Simulation summary

compound  symmetry  case  theory  remark  highest zone-center phonon frequency [cm-1]  expt.
Zr2HfC3  No. 139  -  GGA-PBEsol  without LO-TO splitting  604  -
2H-LiNbS2  P63/mmc  -  GGA-PBEsol  without LO-TO splitting  469  -
rock-salt scandium monoarsenide  -  -  DFT-LDA  without LO-TO splitting  258  -
Os  P63/mmc  -  DFT-LDA  without LO-TO splitting  227  -
rock-salt magnesium monosulfide  -  -  GGA-PBEsol  without LO-TO splitting  244  highest zone-centre phonon 240 cm⁻¹ (infrared spectroscopy)
rock-salt ZrN  Fm-3m  -2.25% biaxial strain in the (001) plane  WC  without LO-TO splitting  568  -
AlB2-type magnesium diboride  -  -  GGA-PBEsol  doubtful; without LO-TO splitting  692  -
CsCl-type caesium bromide  -  -  PET-OMAD-S (machine-learned potential)  without LO-TO splitting  67  highest zone-centre phonon 76.39 cm⁻¹ (measured phonon dispersion)
antifluorite diiridium phosphide  -  -  GGA-PBE  without LO-TO splitting  316  -
CsCl-type IrY  -  -  GGA-PBEsol  without LO-TO splitting  150  -
Cu2LiGe  No. 225  -  PET-OMAD-S (machine-learned potential)  without LO-TO splitting  405  -
potassium palladium(II) chloride  No. 123  -  GGA-PBEsol  without LO-TO splitting  336  highest zone-centre phonon 332 cm⁻¹ (powder, far-infrared spectrum)